First-principles data

| formula | symmetry | case | lab value | functional | remark | volume [Å³/atom] |
|---|---|---|---|---|---|---|
| FeAs | P63/mmc | started as P63/mmc | FeAs (Pnma): volume 13.81 Å³/atom (diffraction) | PET-OMat-S (machine-learned potential) | - | 14.2 |
| tetragonal BST50 | P4mm | - | - | DFT-LDA | - | 11.9 |
| trigonal Cu3PSb | P3m1 | at p = 2 GPa | - | MACE-MPA-0 (machine-learned potential) | - | 16.3 |
| β-gallium(II) sulfide | - | -1.6% biaxial strain parallel to (0001) | unstrained GaS (P63/mmc): volume 21.57 Å³/atom (diffraction) | PBE+D3(BJ) | - | 20.9 |
| orthorhombic Ru7Co | Amm2 | uniaxially strained by +0.5% along [001] | - | DFT (PBEsol) | - | 13.0 |
| rhombohedral In3GaP4 | R3m | -2.4% biaxial strain parallel to (0001) | - | CHGNet 0.3.0+D3(BJ) (machine-learned potential) | - | 23.3 |
| monoclinic NaLiIr2O4 | P2/m | - | - | DFT (PBE) | - | 10.9 |
| hexagonal indium | P63/mmc | - | In (I4/mmm): volume 26.02 Å³/atom (diffraction) | DFT (PBEsol) | - | 25.6 |
| monoclinic Co2CuAl3 | C2/m | - | - | EAM (force field) | doubtful: it relaxed to a cell whose proportions differ from the given one's by over 8% | 13.9 |
| L12 Cu3Au | Pm-3m | - | volume 13.08 Å³/atom (diffraction) | AM05 | - | 12.7 |
| trigonal InAlN2 | P3m1 | - | - | WC | - | 12.9 |
| rhombohedral LuAP | R3c | - | - | DFT (PBEsol) | - | 9.9 |
| tetragonal BaAg2Se2 | I4/mmm | - | - | PBE+D3 | - | 24.5 |
| monoclinic LaSb3O8 | Cm | - | - | MACE-MPA-0 (machine-learned potential) | - | 13.8 |
| monoclinic CuAl2B6 | C2/m | -1.2% biaxial strain parallel to (001) | - | DFT (PBEsol) | - | 8.3 |
| cubic BaTaO3 | Pm-3m | -1% biaxial strain parallel to (111) | - | r2SCAN meta-GGA | - | 13.6 |
| hexagonal NbRh6Ge6 | P6/mmm | - | - | MACE-MPA-0 (machine-learned potential) | - | 15.6 |
| h-boron nitride | - | uniaxially strained by -1% along [1-100] | unstrained BN (P63/mmc): volume 9.04 Å³/atom (diffraction) | DFT-LDA | - | 8.6 |
| orthorhombic MnFe2 | Fmmm | - | - | DFT (PBE) | - | 11.2 |
| cubic perovskite potassium niobium oxide | - | -2.25% biaxial strain parallel to (110) | unstrained KNbO3 (P4mm): volume 12.98 Å³/atom (diffraction) | DFT (PBE) | - | 12.7 |
| hexagonal-diamond Ge | P63/mmc | - | Ge (Fd-3m): volume 22.63 Å³/atom (diffraction) | DFT-LDA | - | 21.8 |
| cubic perovskite NiAgF3 | - | - | - | r2SCAN meta-GGA | doubtful | 11.9 |
| NdFeNi4 | P-6m2 | - | - | CHGNet 0.3.0 (machine-learned potential) | - | 14.3 |
| orthorhombic W2MoO9 | Cmmm | -3% biaxial strain parallel to (100) | - | DFT (PBEsol) | - | 14.1 |